Calculated properties

| formula | space group | system | measured | functional | remark | result |
|---|---|---|---|---|---|---|
| SmVO4 | I41/a | - | - | DFT (r2SCAN) | - | D<sub>calc</sub> 5.91 g/cm^3; formation energy ΔE<sub>cp</sub> relative to the most competing phases 21 meV atom⁻¹ |
| SnAlAcSrO<sub>6</sub> | R3, #146 | - | - | hybrid DFT (HSE06) | - | calculated bandgap energy 5.17 eV |
| MoZn<sub>2</sub>O<sub>4</sub>F<sub>2</sub> | C2, #5 | - | - | r2SCAN+rVV10 | - | enthalpy of formation -2.17 eV/atom |
| Mg<sub>2</sub>Ca<sub>3</sub>P<sub>8</sub> | C2/m, #12 | - | - | r2SCAN, of the electrons alone, at long wavelengths | - | birefringence Δn 0.195; refractive index (RI) 3.041 |
| lithium fluoride | P6<sub>3</sub>mc, #186 | - | LiF (rocksalt, Fm-3m): electronic permittivity 1.92 (long-wavelength electronic) | DFT (r2SCAN) | - | electronic part of the relative permittivity (ε<sub>el</sub>) 1.83; frequency of the lowest Γ-point optical mode 92 1/cm; wavenumber of the highest vibrational mode at the Brillouin zone center with TO–LO splitting 685 1/cm |
| Al<sub>2</sub>YSi<sub>2</sub> | P-3m1, #164 | - | volume 20.06 Å³/atom (diffraction) | DFT (r2SCAN) | - | cell volume per atom 20.0 Å3/atom |
| Pd<sub>2</sub>MgY | Fm-3m, #225 | wavelength: 633, thickness: 10 | - | PBEsol, from the optical spectrum | - | intraband plasma energy ħω_p 6.19 eV |
| NaTa(BO3)2 | R-3 | - | - | hybrid DFT (HSE06) | - | net spin moment 0.00 μ_B/atom |
| sodium hexatitanate | C2/m, #12 | - | - | hybrid DFT (HSE06) | without LO-TO splitting | maximum zone-center phonon frequency (no LO-TO splitting) 978 1/cm |
| BiRb<sub>2</sub>Cl<sub>3</sub>F<sub>2</sub> | P2<sub>1</sub>/m, #11 | - | - | r2SCAN, of the electrons alone, at long wavelengths | - | birefringence Δn 0.273; refractive index (RI) 1.726 |
| lithium perrhenate | P-42<sub>1</sub>m, #113 | - | - | DFT (r2SCAN) | - | heavier-carrier mean m* 3.99 m_e; mean effective mass ratio max(m<sub>e</sub>*, m<sub>h</sub>*)/min(m<sub>e</sub>*, m<sub>h</sub>*) 1.74 |
| Al<sub>2</sub>Cu<sub>2</sub>Ba | I4/mmm, #139 | wavelength: 555, thickness: 10 | - | DFT (PBEsol) | - | minimum ħω_p over polarizations 4.07 eV; median-to-maximum ratio of the plasma frequencies along the three principal axes 1; R(555 nm) 61 %; Q<sub>LSP</sub> (−ε′/ε″) at 555 nm 0.49; CIELAB lightness 83; CIELAB a* 0.00 |
| RhNaCs<sub>2</sub>F<sub>6</sub> | Fm-3m, #225 | - | - | DFT (PBEsol) | - | net spin moment 0.00 μ_B/atom |
| magnesium thiocyanate | C2/m, #12 | - | - | hybrid DFT (HSE06) | - | calculated bandgap energy 5.03 eV |
| LaCd2 | P6/mmm | - | - | DFT (r2SCAN) | - | superconducting gap variation over the Fermi surface (r2SCAN) 51 %; r2SCAN superconducting coherence length in the clean limit 95 nm; r2SCAN London penetration depth λ<sub>L</sub> in the clean limit 60 nm; r2SCAN-calculated λ × mean-squared phonon energy 59 meV²; Allen-Dynes logarithmic average frequency ω<sub>ln</sub> calculated with the r2SCAN functional 6.8 meV; thermodynamic critical field H<sub>c</sub> at 0 K 43 mT |
| InTl<sub>2</sub>Br<sub>2</sub>Cl | P-3m1, #164 | - | - | r2SCAN+rVV10 | - | D<sub>calc</sub> 6.75 g/cm^3; formation energy ΔE<sub>cp</sub> relative to the most competing phases 30 meV atom⁻¹; cohesive energy E<sub>c</sub> 2.89 eV/atom |
| Cu<sub>2</sub>KSi | R-3m, #166 | - | - | DFT (r2SCAN) | - | enthalpy of formation -0.08 eV/atom |
| TiH4As2O9 | I4 | - | - | DFT (r2SCAN) | - | calculated E<sub>g</sub>^dir 3.82 eV |
| NiFeSb<sub>2</sub> | P-3m1, #164 | - | - | DFT (r2SCAN) | - | largest atom-resolved magnetic moment 2.63 Bohr magnetons; μ_0M_s 0.00 T; unsigned degree of spin polarisation at E<sub>F</sub> 0.0 %; energy change from FM to the most stable non-FM ordering -44 meV per magnetic atom |
| BeB<sub>2</sub>C<sub>2</sub> | Pmc2<sub>1</sub>, #26 | - | - | DFT (r2SCAN) | - | calculated bandgap energy 0.39 eV |
| NbO<sub>2</sub>I | Pnma, #62 | - | - | r2SCAN+rVV10 | - | m<sub>h</sub>* along the heaviest direction 2.48 m_e; separation ΔE between the top valence band and the next lower band at the hole band edge 0.13 eV; smallest splitting between the lowest and next conduction bands near the conduction band minimum 0.00 eV; smallest energy separation to the next band among states near the valence band maximum 0.00 eV; electron effective mass averaged in the layer plane 0.59 m_e |
| PbIn | R-3m, #166 | - | PbIn (alloy, Fm-3m): formation enthalpy 2.594 kJ/mol (315 K, liquid tin solution calorimetry) | DFT (r2SCAN) | - | enthalpy of formation 0.01 eV/atom |
| Cu<sub>4</sub>CsP<sub>2</sub> | R-3m, #166 | - | - | DFT (r2SCAN) | - | cell volume per atom 18.1 Å3/atom |
| NaSbTe2 | R-3m | - | - | r2SCAN with spin-orbit coupling | - | E<sub>inv</sub> (r2SCAN, negative for inverted bands) 0.98 eV |
| Fe<sub>2</sub>ZrSi<sub>2</sub> | I4/mmm, #139 | nonmagnetic calculation | - | DFT (r2SCAN) | - | enthalpy of formation -0.48 eV/atom |
| NiYbPH | P4/nmm, #129 | - | - | DFT (r2SCAN) | - | cell volume per atom 13.0 Å3/atom |
| CsAg3TiS4 | P-43m | - | - | DFT (r2SCAN) | - | electronic part of the relative permittivity (ε<sub>el</sub>) 4.73 |
| BePt<sub>2</sub>Mg | P4/mmm, #123 | - | - | DFT (r2SCAN) | - | electron-phonon resistivity at 300 K 4.0 micro-ohm cm |
| lithium hexafluoroarsenate | R-3, #148 | - | highest zone-centre phonon 712 cm⁻¹ (powder, infrared absorption) | r2SCAN+rVV10 | without LO-TO splitting | maximum zone-center phonon frequency (no LO-TO splitting) 686 1/cm |
| TiAlRbO<sub>4</sub> | Pmm2, #25 | - | - | DFT (r2SCAN) | - | enthalpy of formation -3.03 eV/atom |
| Mo<sub>3</sub>B<sub>2</sub> | P4/mbm, #127 | - | - | DFT (r2SCAN) | - | cell volume per atom 11.4 Å3/atom |
| BaCd2GeSi | I4mm | - | - | DFT (r2SCAN) | - | net spin moment 0.00 μ_B/atom |